Relaxed structures from a DFT study of interstitial Cr in As2Se3 (C2/m)

They can include metastable forms and reference structures, such as a clean host or a free molecule. Learned potentials proposed many of the starting structures, and made any amorphous part.

A periodic cell (20 As, 1 Cr and 30 Se atoms, charge +4, net moment 2 μB), relaxed in DD-RSH-CAM with forces of up to 0.11 eV/Å left:
51
Lattice="-0.8078 0 9.4708 6.8407 -9.333 0.0162 6.8407 9.333 0.0162" pbc="T T T"
Se 5.001 -5.478 0.243
Se 4.951 -1.871 0.209
Se 11.88 0.002 0.239
Se 5.004 1.727 0.245
Se 5.036 5.608 0.217
As 9.741 -4.076 1.185
As 9.742 0.335 1.193
As 2.644 1.727 1.246
As 2.625 -1.872 1.313
As 9.475 3.865 1.26
Cr 8.605 -1.874 1.785
Se 7.062 -7.446 2.59
Se 7.065 3.706 2.6
Se 7.043 7.466 2.658
Se 7.074 -3.528 3.002
Se 7.084 -0.216 3.014
Se 10.276 1.799 3.073
Se 3.431 3.801 3.055
Se 3.367 -3.768 3.194
Se 3.368 0.036 3.189
Se 10.353 -1.874 3.59
As 8.019 -5.611 3.975
As 1.112 0.019 3.996
As 8.032 1.876 3.987
As 7.956 5.577 4.014
As 8.234 -1.866 4.713
As 4.694 -1.874 5.319
As 4.878 -5.583 5.415
As 11.673 -0.012 5.446
As 4.887 1.839 5.415
As 4.835 5.599 5.429
Se 2.491 -1.865 6.238
Se 2.629 1.911 6.242
Se 9.46 3.676 6.255
Se 9.439 -3.782 6.368
Se 9.431 0.036 6.354
Se 5.712 -3.69 6.739
Se 5.718 -0.058 6.737
Se 5.779 -7.416 6.846
Se 5.789 3.669 6.841
Se 5.703 7.459 6.812
As 3.299 -3.675 8.101
As 9.973 -1.87 8.089
As 3.299 -0.074 8.099
As 10.3 2.062 8.137
As 3.459 3.521 8.115
Se 7.617 -1.865 8.806
Se 7.873 -5.627 9.16
Se 0.966 -0.041 9.166
Se 7.867 1.89 9.176
Se 7.8 5.635 9.183

A periodic cell (20 As, 1 Cr and 30 Se atoms, charge -2), relaxed in DD-RSH-CAM:
51
Lattice="-0.8078 0 9.4708 6.8407 -9.333 0.0162 6.8407 9.333 0.0162" pbc="T T T"
Se 5.241 5.605 0.075
Se 5.043 -5.587 0.217
Se 5.036 -1.886 0.214
Se 5.131 1.78 0.233
Se 11.959 0.097 0.276
As 9.821 -3.703 1.075
As 9.682 -0.035 1.239
As 2.849 1.898 1.173
As 2.741 -1.818 1.382
As 9.577 3.701 1.418
Se 7.034 -3.731 2.686
Se 7.277 3.667 2.818
Se 7.271 7.54 2.818
Se 7.19 -7.374 2.879
Se 7.186 -0.079 2.897
Se 3.547 -3.733 3.3
Se 10.509 -1.947 3.262
Se 3.603 0.015 3.272
Se 10.445 1.848 3.296
Se 3.656 3.74 3.32
As 1.397 0.081 4.168
As 8.241 1.788 4.202
As 8.17 5.608 4.191
Cr 9.128 -3.733 4.284
As 7.284 -5.44 4.401
As 7.292 -2.014 4.411
As 4.74 5.567 4.379
As 4.584 -5.586 5.347
As 4.636 -1.875 5.337
As 4.802 1.913 5.315
As 11.657 -0.005 5.36
Se 9.428 -0.058 6.251
Se 2.583 1.914 6.252
Se 2.356 -1.862 6.393
Se 9.176 3.73 6.407
Se 5.727 3.7 6.614
Se 5.719 7.508 6.641
Se 9.139 -3.735 6.656
Se 5.647 -7.373 6.771
Se 5.52 -3.738 6.762
Se 5.657 -0.101 6.77
As 10.408 -1.906 7.89
As 3.56 3.765 7.892
As 3.21 -3.725 8.109
As 3.423 -0.028 8.132
As 10.26 1.895 8.2
Se 7.994 -5.621 9.202
Se 7.974 -1.879 9.24
Se 1.026 0.028 9.339
Se 7.869 1.825 9.386
Se 7.795 5.594 9.429

A periodic cell (20 As, 1 Cr and 30 Se atoms, charge -2, net moment 2 μB), relaxed in DD-RSH-CAM:
51
Lattice="-0.8078 0 9.4708 6.8407 -9.333 0.0162 6.8407 9.333 0.0162" pbc="T T T"
Se 5.235 5.603 0.057
Se 5.042 -5.584 0.205
Se 5.034 -1.884 0.196
Se 5.131 1.76 0.235
Se 11.968 0.108 0.268
As 9.838 -3.726 1.064
As 9.711 -0.055 1.239
As 2.877 1.917 1.211
As 2.738 -1.819 1.407
As 9.579 3.701 1.434
Se 6.902 -3.741 2.737
Se 7.307 3.659 2.817
Se 7.301 7.538 2.815
Se 7.153 -7.408 2.859
Se 7.155 -0.06 2.864
Se 3.574 -3.736 3.298
Se 10.642 -1.934 3.288
Se 3.606 0.015 3.301
Se 10.439 1.846 3.322
Se 3.804 3.784 3.29
Cr 9.1 -3.736 4.128
As 1.398 0.072 4.184
As 8.238 1.792 4.218
As 8.178 5.6 4.213
As 5.015 5.597 4.322
As 7.225 -5.54 4.392
As 7.233 -1.933 4.389
As 11.636 -0.038 5.342
As 4.791 1.936 5.305
As 4.567 -5.611 5.356
As 4.589 -1.857 5.357
Se 9.405 -0.077 6.237
Se 2.568 1.938 6.227
Se 2.313 -1.859 6.391
Se 9.145 3.724 6.404
Se 5.725 3.695 6.646
Se 5.514 -3.739 6.733
Se 9.1 -3.734 6.658
Se 5.722 7.509 6.651
Se 5.626 -7.388 6.79
Se 5.63 -0.084 6.787
As 10.373 -1.939 7.846
As 3.528 3.801 7.848
As 3.214 -3.729 8.102
As 3.424 -0.016 8.163
As 10.259 1.884 8.215
Se 7.987 -5.61 9.252
Se 7.977 -1.87 9.27
Se 1.02 0.06 9.393
Se 7.859 1.802 9.418
Se 7.807 5.599 9.435

A periodic cell (20 As, 1 Cr and 30 Se atoms, charge +6), relaxed in DD-RSH-CAM:
51
Lattice="-0.8078 0 9.4708 6.8407 -9.333 0.0162 6.8407 9.333 0.0162" pbc="T T T"
Se 8.458 -1.817 0.046
Se 4.818 -1.862 0.102
Se 4.956 -5.62 0.21
Se 4.959 1.863 0.175
Se 5.049 5.529 0.249
Se 11.881 -0.009 0.309
As 2.407 -1.861 1.298
As 2.611 1.796 1.291
As 9.451 3.798 1.336
As 9.476 -3.795 1.508
Cr 6.672 -1.865 1.473
As 9.474 0.048 1.556
Se 7.061 7.476 2.583
Se 7.201 -7.489 2.797
Se 7.201 -3.604 2.787
Se 7.192 -0.094 2.771
Se 7.189 3.76 2.82
Se 3.42 -3.659 3.036
Se 3.425 -0.075 3.031
Se 3.609 3.69 3.13
Se 10.492 -1.833 3.186
Se 10.453 1.909 3.189
As 1.231 -0.074 4.035
As 8.059 5.685 4.054
As 8.389 -5.921 4.345
As 8.382 2.191 4.375
As 8.579 -1.85 4.594
As 4.867 -5.576 5.319
As 4.766 -1.877 5.347
As 4.885 1.852 5.276
As 11.709 0.087 5.385
As 4.878 5.541 5.367
Se 2.532 1.806 6.012
Se 9.442 -3.744 6.142
Se 9.351 3.78 6.078
Se 2.534 -1.882 6.225
Se 9.445 0.007 6.175
Se 5.726 -7.393 6.741
Se 5.693 -3.741 6.745
Se 5.695 0.012 6.713
Se 5.729 3.66 6.719
Se 5.646 7.462 6.912
As 3.227 -3.816 8.083
As 3.228 0.064 8.058
As 10.422 -1.881 8.222
As 10.135 1.818 8.335
As 3.28 3.75 8.272
Se 0.928 0.082 9.126
Se 7.767 5.518 9.174
Se 7.831 -5.522 9.3
Se 7.845 1.801 9.319

A periodic cell (20 As, 1 Cr and 30 Se atoms, charge +6), relaxed in DD-RSH-CAM:
51
Lattice="-0.8078 0 9.4708 6.8407 -9.333 0.0162 6.8407 9.333 0.0162" pbc="T T T"
Se 8.502 -1.868 0.075
Se 4.957 -5.58 0.169
Se 4.942 1.852 0.175
Se 11.921 0.034 0.278
Se 5.074 5.571 0.271
As 2.388 -1.866 1.189
As 2.612 1.823 1.26
As 9.46 3.78 1.275
Cr 6.591 -1.865 1.544
As 9.542 -3.76 1.553
As 9.545 0.027 1.551
Se 7.027 7.466 2.543
Se 7.193 -7.477 2.779
Se 7.208 3.738 2.774
Se 3.423 -3.637 2.931
Se 3.42 -0.098 2.929
Se 7.319 -3.601 3.045
Se 7.325 -0.135 3.045
Se 10.591 -1.872 3.242
Se 10.493 1.939 3.18
Se 3.638 3.652 3.151
As 1.221 -0.089 3.964
As 8.064 5.687 3.978
As 8.407 -5.927 4.34
As 8.417 2.183 4.34
As 8.558 -1.872 4.471
As 4.872 -5.564 5.325
As 4.871 1.84 5.326
As 4.733 -1.863 5.356
As 11.668 0.1 5.409
As 4.841 5.515 5.408
Se 2.527 1.794 6.037
Se 9.37 3.806 6.051
Se 9.435 -3.804 6.223
Se 2.485 -1.864 6.222
Se 9.434 0.068 6.23
Se 5.672 -3.71 6.747
Se 5.671 -0.018 6.744
Se 5.703 -7.356 6.787
Se 5.704 3.623 6.796
Se 5.639 7.468 6.924
As 3.175 -3.808 8.016
As 3.161 0.065 8.014
As 10.413 -1.866 8.229
As 10.142 1.81 8.29
As 3.295 3.793 8.282
Se 0.879 0.138 9.077
Se 7.724 5.455 9.101
Se 7.827 -5.452 9.342
Se 7.835 1.72 9.346
Se 3.932 -1.867 9.469

A periodic cell (20 As, 1 Cr and 30 Se atoms, charge +5, net moment 1 μB), relaxed in DD-RSH-CAM:
51
Lattice="-0.8078 0 9.4708 6.8407 -9.333 0.0162 6.8407 9.333 0.0162" pbc="T T T"
Se 4.983 -5.499 0.204
Se 4.968 1.77 0.207
Se 11.925 0.053 0.289
Se 5.077 5.541 0.282
As 2.333 -1.863 1.213
As 2.665 1.808 1.268
As 9.516 3.796 1.286
Cr 6.626 -1.862 1.428
As 9.612 -3.757 1.506
As 9.617 0.01 1.513
Se 6.981 7.464 2.589
Se 7.18 -7.447 2.801
Se 7.196 3.707 2.79
Se 3.401 -3.639 3
Se 7.243 -3.634 2.952
Se 3.392 -0.092 2.997
Se 7.256 -0.091 2.952
Se 10.502 1.916 3.208
Se 3.646 3.675 3.164
Se 10.455 -1.872 3.323
As 1.191 -0.07 3.988
As 8.037 5.667 3.999
As 8.4 -5.905 4.32
As 8.407 2.17 4.323
As 8.278 -1.866 4.359
As 4.854 -5.571 5.324
As 4.723 -1.866 5.35
As 4.86 1.845 5.324
As 11.699 0.101 5.425
As 4.884 5.519 5.429
Se 2.516 1.852 6.058
Se 9.357 3.748 6.086
Se 2.473 -1.87 6.181
Se 9.518 -3.757 6.3
Se 9.506 0.022 6.311
Se 5.773 -7.334 6.755
Se 5.632 -3.709 6.768
Se 5.629 -0.016 6.767
Se 5.779 3.599 6.768
Se 5.678 7.466 6.944
As 3.193 -3.811 8.015
As 3.179 0.071 8.014
As 10.386 -1.866 8.138
As 3.339 3.778 8.24
As 10.184 1.822 8.257
Se 0.867 0.125 9.127
Se 7.716 5.456 9.151
Se 7.886 -5.474 9.313
Se 7.894 1.742 9.328
Se 3.866 -1.864 9.462
Se 7.764 -1.86 9.479

A periodic cell (20 As, 1 Cr and 30 Se atoms, net moment 2 μB), relaxed in DD-RSH-CAM with forces of up to 0.11 eV/Å left:
51
Lattice="-0.8078 0 9.4708 6.8407 -9.333 0.0162 6.8407 9.333 0.0162" pbc="T T T"
Se 11.897 0.002 0.216
Se 5.175 1.925 0.25
Se 5.095 5.697 0.322
Se 4.873 -5.668 0.364
Se 4.989 -1.944 0.406
As 9.413 3.595 0.972
As 9.65 -3.715 1.233
As 2.71 -1.703 1.348
As 9.643 -0.173 1.34
As 2.903 1.998 1.367
Se 7.333 -7.319 2.621
Se 6.983 7.868 2.641
Se 6.999 -0.215 2.735
Se 7.135 -3.836 2.765
Se 6.817 4.218 2.89
Se 10.295 -1.82 3.194
Se 3.519 -0.05 3.181
Se 3.63 3.772 3.223
Se 11.006 1.85 3.277
Se 3.182 -3.672 3.381
Cr 9.046 3.312 3.548
As 1.244 0.179 4.015
As 8.232 -5.571 4.119
As 8.028 -1.998 4.067
As 7.7 6.041 4.087
As 7.638 1.412 4.34
As 11.517 0.349 5.09
As 5.301 1.786 5.271
As 4.911 -5.458 5.4
As 4.782 -1.89 5.521
As 4.99 5.597 5.499
Se 9.432 3.716 6.082
Se 9.546 -3.771 6.227
Se 9.402 0.053 6.24
Se 2.623 1.849 6.441
Se 2.551 -1.83 6.452
Se 5.763 -7.366 6.632
Se 5.963 3.638 6.696
Se 5.831 -0.078 6.829
Se 5.746 -3.662 6.951
Se 5.838 7.291 7.007
As 10.143 1.771 7.989
As 3.433 3.597 8.032
As 10.47 -1.932 8.147
As 3.326 0.139 8.098
As 3.338 -3.623 8.292
Se 7.843 1.804 8.978
Se 8.005 -5.605 9.205
Se 1.079 0.089 9.235
Se 7.884 -1.86 9.32
Se 7.798 5.515 9.261

A periodic cell (20 As and 30 Se atoms), relaxed in HSE06:
50
Lattice="-0.8078 0 9.4708 6.8407 -9.333 0.0162 6.8407 9.333 0.0162" pbc="T T T"
Se 11.94 -0.107 0.192
Se 5.056 -5.626 0.258
Se 4.943 1.903 0.345
Se 4.982 5.566 0.259
Se 5.007 -1.843 0.384
As 9.645 -0.137 1.236
As 9.587 3.756 1.154
As 9.495 -3.691 1.259
As 2.72 -1.829 1.368
As 2.666 1.921 1.377
Se 7.06 7.434 2.692
Se 7.062 -7.477 2.79
Se 7.132 -3.726 2.837
Se 7.205 0.046 2.825
Se 7.169 3.637 2.766
Se 3.433 -3.712 3.198
Se 10.362 -1.883 3.153
Se 3.385 -0.021 3.179
Se 3.454 3.667 3.172
Se 10.442 1.916 3.394
As 1.145 -0.028 4.043
As 8.04 5.572 4.032
As 8.172 -1.862 4.126
As 8.131 -5.578 4.16
As 8.138 1.853 4.206
As 11.47 0.356 5.074
As 4.831 -5.441 5.379
As 4.872 -1.822 5.474
As 4.834 1.818 5.459
As 4.91 5.51 5.468
Se 9.471 -3.814 6.164
Se 9.437 0.04 6.236
Se 2.591 1.795 6.301
Se 2.641 -1.881 6.353
Se 9.466 3.794 6.352
Se 5.776 -7.354 6.549
Se 5.833 -3.651 6.826
Se 5.823 0.007 6.818
Se 5.771 3.625 6.832
Se 5.743 7.313 6.855
As 10.438 -1.9 8.093
As 10.197 1.934 8.053
As 3.402 -3.664 8.198
As 3.283 0.001 8.227
As 3.279 3.693 8.177
Se 7.953 1.859 9.09
Se 7.821 -5.592 9.203
Se 1.014 -0.038 9.18
Se 7.909 5.55 9.205
Se 7.82 -1.836 9.296

A periodic cell (20 As and 30 Se atoms), relaxed in DD-RSH-CAM:
50
Lattice="-0.8078 0 9.4708 6.8407 -9.333 0.0162 6.8407 9.333 0.0162" pbc="T T T"
Se 4.995 -5.593 0.306
Se 4.996 -1.87 0.303
Se 11.848 -0.003 0.302
Se 5.01 1.873 0.281
Se 5.009 5.601 0.287
As 9.539 -3.731 1.344
As 2.697 -1.871 1.333
As 2.697 1.866 1.335
As 9.537 0.005 1.355
As 9.538 3.74 1.352
Se 7.122 -7.468 2.744
Se 7.117 0.002 2.745
Se 7.119 -3.733 2.765
Se 7.098 3.736 2.753
Se 7.101 7.464 2.751
Se 3.447 -3.735 3.237
Se 10.296 -1.858 3.266
Se 3.459 -0.006 3.252
Se 10.296 1.871 3.265
Se 3.458 3.726 3.254
As 8.074 -5.599 4.125
As 8.071 -1.868 4.123
As 1.226 -0.011 4.095
As 8.064 1.877 4.111
As 8.058 5.6 4.12
As 4.737 -5.603 5.416
As 4.734 -1.866 5.414
As 11.579 -0.003 5.436
As 4.732 1.868 5.413
As 4.708 5.6 5.407
Se 9.343 -3.731 6.33
Se 2.522 -1.866 6.314
Se 9.361 0.011 6.348
Se 2.518 1.856 6.33
Se 9.364 3.731 6.33
Se 5.723 -7.465 6.768
Se 5.725 -3.734 6.766
Se 5.719 -0.001 6.765
Se 5.693 3.736 6.768
Se 5.695 7.465 6.772
As 3.346 -3.734 8.184
As 10.167 -1.862 8.201
As 3.32 0.007 8.178
As 10.158 1.857 8.197
As 3.326 3.727 8.183
Se 1.018 0.014 9.24
Se 7.866 5.6 9.246
Se 7.848 -5.602 9.27
Se 7.848 -1.869 9.27
Se 7.858 1.851 9.254
